{"compound": "In6GaP2As5", "space_group": "R3m, #160", "method": "PET-OMAD-S (machine-learned potential)", "lowest optical phonon frequency at Γ (imaginary shown as negative) [cm^-1]": 25.24, "lattice thermal conductivity at room temperature, averaged over x, y and z [W/m·K]": 12.49, "κ_L perpendicular to c at room temperature [W/m·K]": 12.94, "c-axis κ_lat at room temperature [W/m·K]": 11.57, "mean phonon thermal conductivity κ_ph at room temperature, excluding phonon-isotope scattering [W/m·K]": 12.52}
{"compound": "Ga3Al2BAs6", "space_group": "P3m1", "method": "BEEF-vdW", "lowest optical phonon frequency at Γ (imaginary shown as negative) [cm^-1]": 38.73}
{"compound": "wurtzite ZnS", "space_group": "P63mc", "system": "+2.25% shear strain between [0001] and [1-100]", "method": "DFT-PBEsol", "lowest optical phonon frequency at Γ (imaginary shown as negative) [cm^-1]": 69.08, "mean high-frequency relative permittivity": 6.025, "direction-averaged n(0)": 2.455, "experiment": "unstrained ZnS (phase not stated): refractive index = 2.37 (single value); unstrained ZnS (zincblende, F-43m): electronic permittivity = 5"}
{"compound": "Rh7Ga", "space_group": "Fm-3m, #225", "system": "uniaxial [001] strain of +0.8%", "method": "DFT-PBEsol", "lowest optical phonon frequency at Γ (imaginary shown as negative) [cm^-1]": 114.1}
{"compound": "InGa2P2Sb", "space_group": "Imm2, #44", "system": "under uniaxial strain of -2.25% in the [010] direction, other dimensions fixed", "method": "DFT-PBEsol", "lowest optical phonon frequency at Γ (imaginary shown as negative) [cm^-1]": 37.69}
{"compound": "Hf3S", "space_group": "R-3c, #167", "method": "DFT-PBEsol", "lowest optical phonon frequency at Γ (imaginary shown as negative) [cm^-1]": 55.48}
{"compound": "Si3Ge7", "space_group": "R3m, #160", "system": "-2% equibiaxial strain in (0001)", "method": "Tersoff (force field)", "lowest optical phonon frequency at Γ (imaginary shown as negative) [cm^-1]": 66.75}
{"compound": "MgPd2In3", "space_group": "P6/mmm", "method": "HSEsol", "lowest optical phonon frequency at Γ (imaginary shown as negative) [cm^-1]": -55.35}
{"compound": "Ti4N3", "space_group": "Cmmm, #65", "system": "uniaxial [010] strain of -2.25%", "method": "DFT-r2SCAN", "lowest optical phonon frequency at Γ (imaginary shown as negative) [cm^-1]": 214.1}
{"compound": "dicalcium cuprate (Ca2CuO3)", "space_group": "Immm, #71", "system": "-2% equibiaxial strain in (100)", "method": "DFT-HSE06", "lowest optical phonon frequency at Γ (imaginary shown as negative) [cm^-1]": 169.4}
{"compound": "SrTaP2O8", "space_group": "C2/m, #12", "method": "PET-OMAD-S (machine-learned potential)", "lowest optical phonon frequency at Γ (imaginary shown as negative) [cm^-1]": 49.73}
{"compound": "V3SnC2", "space_group": "P63/mmc, #194", "method": "DFT-PBEsol", "lowest optical phonon frequency at Γ (imaginary shown as negative) [cm^-1]": 54.97, "phonon-limited basal-plane resistivity at room temperature [μΩ cm]": 26.27, "ρ_c (phonon-limited, 300 K) [μΩ cm]": 78.14, "λ_e-ph": 0.668, "electronic MFP λ_e (T = 300 K) [nm]": 2.838}
{"compound": "RuPd5", "space_group": "P-62m, #189", "system": "uniaxial [11-20] strain of -1.5%", "method": "DFT-PBEsol", "lowest optical phonon frequency at Γ (imaginary shown as negative) [cm^-1]": 95.73}
{"compound": "LaYTl2S4", "space_group": "P2/m, #10", "system": "+1.6% equibiaxial strain in (001)", "method": "DFT-PBEsol", "lowest optical phonon frequency at Γ (imaginary shown as negative) [cm^-1]": 34.17, "mean high-frequency relative permittivity": 7.357, "direction-averaged n(0)": 2.712}
{"compound": "PbGe", "space_group": "Cm", "system": "on the lattice of SnGe", "method": "DFT-PBEsol", "lowest optical phonon frequency at Γ (imaginary shown as negative) [cm^-1]": 13.99}
{"compound": "Co4PtAl5", "space_group": "P4/mmm, #123", "system": "sheared by +3.38% between the [110] and [001] axes", "method": "DFT-HSE06", "lowest optical phonon frequency at Γ (imaginary shown as negative) [cm^-1]": 48.52}
{"compound": "stannous iodide (SnI2)", "space_group": "P3m1, #156", "system": "sheared by +3.38% between the [0001] and [1-100] axes", "method": "r2SCAN+rVV10", "lowest optical phonon frequency at Γ (imaginary shown as negative) [cm^-1]": 11.95}
{"compound": "GaAl3P2Bi2", "space_group": "R3m, #160", "system": "(0001) biaxial strain, ε_∥ = +1.5%, ε_⊥ = 0", "method": "DFT-r2SCAN", "lowest optical phonon frequency at Γ (imaginary shown as negative) [cm^-1]": 32.69}
{"compound": "gallium monosulfide (GaS)", "space_group": "R-3m, #166", "method": "rev-vdW-DF2", "lowest optical phonon frequency at Γ (imaginary shown as negative) [cm^-1]": 73.40, "lattice thermal conductivity at room temperature, averaged over x, y and z [W/m·K]": 19.09, "κ_L perpendicular to c at room temperature [W/m·K]": 27.33, "mean phonon thermal conductivity κ_ph at room temperature, excluding phonon-isotope scattering [W/m·K]": 20.02, "experiment": "GaS (P63/mmc): thermal conductivity = 10 W/(m K) (single crystal, in the basal plane, 295 K, steady-state heat flow)"}
{"compound": "Mg2Zn2S3Te", "space_group": "R3m", "method": "DFT-PBEsol", "lowest optical phonon frequency at Γ (imaginary shown as negative) [cm^-1]": 28.31}
{"compound": "AgCuF6", "space_group": "R-3", "system": "+2.4% biaxial strain in the (11-20) plane", "method": "DFT-PBEsol", "lowest optical phonon frequency at Γ (imaginary shown as negative) [cm^-1]": 71.35}
{"compound": "Hf4CN", "space_group": "Cmmm, #65", "method": "DFT-r2SCAN", "lowest optical phonon frequency at Γ (imaginary shown as negative) [cm^-1]": 47.12}
{"compound": "TiRh5", "space_group": "Cmmm, #65", "system": "uniaxial [001] strain of +2%", "method": "PET-MAD-S 1.6 (machine-learned potential)", "lowest optical phonon frequency at Γ (imaginary shown as negative) [cm^-1]": 122.5}
{"compound": "Mo2CrMn3", "space_group": "R-3m, #166", "system": "(0001) biaxial strain, ε_∥ = +1%, ε_⊥ = 0", "method": "DFT-r2SCAN", "lowest optical phonon frequency at Γ (imaginary shown as negative) [cm^-1]": 129.7}